Q: What does r2SCAN+rVV10 give for CaAgBi [P63mc] (remark: without LO-TO splitting)?
A: The highest optical phonon frequency at Γ is 208 cm^-1.

Q: What does r2SCAN give for Sm2Bi2Ti3O12 [I4/mmm] (remark: has imaginary modes; without LO-TO splitting)?
A: The highest optical phonon frequency at Γ is 839 cm^-1.

Q: What does r2SCAN give for HfCuGe2 [P4/nmm] (remark: without LO-TO splitting)?
A: The highest optical phonon frequency at Γ is 239 cm^-1.

Q: What does r2SCAN give for Ag2CrV2S6 [C2/m] (remark: has imaginary modes; without LO-TO splitting)?
A: The highest optical phonon frequency at Γ is 426 cm^-1.

Task: estimate the r2SCAN result for baryte (BaSO4) (remark: without LO-TO splitting).
Answer: highest optical phonon frequency at Γ 1224 cm^-1
In experiments on BaSO4 (Pnma), the highest zone-centre phonon is 1167 cm⁻¹ (Raman).

Task: estimate the r2SCAN+U result for CaMgNiF6 [P-31c] (remark: without LO-TO splitting).
Answer: highest optical phonon frequency at Γ 537 cm^-1

Q: What does r2SCAN+U give for Cu2InCrO4 [P-3m1] (remark: without LO-TO splitting)?
A: The highest optical phonon frequency at Γ is 733 cm^-1.

Task: estimate the r2SCAN+rVV10 result for Ca2MgSn3Te6 [C2/m] (remark: without LO-TO splitting).
Answer: highest optical phonon frequency at Γ 196 cm^-1

Task: estimate the r2SCAN result for BeP2 [P21/c] (remark: without LO-TO splitting).
Answer: highest optical phonon frequency at Γ 663 cm^-1

Q: What does r2SCAN give for CrP2F [Cmcm] (remark: has imaginary modes; without LO-TO splitting)?
A: The highest optical phonon frequency at Γ is 463 cm^-1.

Task: estimate the r2SCAN+rVV10 result for antifluorite Na2Se (remark: without LO-TO splitting).
Answer: highest optical phonon frequency at Γ 183 cm^-1

Task: estimate the r2SCAN result for cotunnite-type CaH2 [Pnma] (remark: without LO-TO splitting).
Answer: highest optical phonon frequency at Γ 1168 cm^-1

Task: estimate the r2SCAN+rVV10 result for CsAlCl4 [Pnma] (remark: without LO-TO splitting).
Answer: highest optical phonon frequency at Γ 528 cm^-1
In experiments on CsAlCl4 (Pnma), the highest zone-centre phonon is 503 cm⁻¹ (Raman).

Task: estimate the r2SCAN result for V5Te4 [C2/m] (remark: without LO-TO splitting).
Answer: highest optical phonon frequency at Γ 277 cm^-1

Q: What does r2SCAN give for CeHf3O8 [P-1] (remark: without LO-TO splitting)?
A: The highest optical phonon frequency at Γ is 733 cm^-1.

Q: What does r2SCAN give for TiAl3-type Pd3In (remark: without LO-TO splitting)?
A: The highest optical phonon frequency at Γ is 199 cm^-1.

Task: estimate the r2SCAN result for AgAlCr4S8 [F-43m] (remark: without LO-TO splitting).
Answer: highest optical phonon frequency at Γ 403 cm^-1

Task: estimate the r2SCAN+rVV10 result for C4H6ClN3Zn [P21/c] (remark: without LO-TO splitting).
Answer: highest optical phonon frequency at Γ 3140 cm^-1

Task: estimate the r2SCAN result for Al2SeO6 [Pnnm] (remark: without LO-TO splitting).
Answer: highest optical phonon frequency at Γ 842 cm^-1

Task: estimate the r2SCAN+U result for BaMn2V2O8 [I41/acd] (remark: without LO-TO splitting).
Answer: highest optical phonon frequency at Γ 893 cm^-1

Q: What does r2SCAN give for Al2Sn(BO3)2F2 [I41/amd] (remark: without LO-TO splitting)?
A: The highest optical phonon frequency at Γ is 1483 cm^-1.

Q: What does r2SCAN give for SrBiNbO6 [P-31c] (remark: without LO-TO splitting)?
A: The highest optical phonon frequency at Γ is 690 cm^-1.

Task: estimate the r2SCAN result for NaCuO2 [C2/m] (remark: without LO-TO splitting).
Answer: highest optical phonon frequency at Γ 675 cm^-1

Task: estimate the r2SCAN+U+rVV10 result for rhombohedral CrI3 (remark: without LO-TO splitting).
Answer: highest optical phonon frequency at Γ 252 cm^-1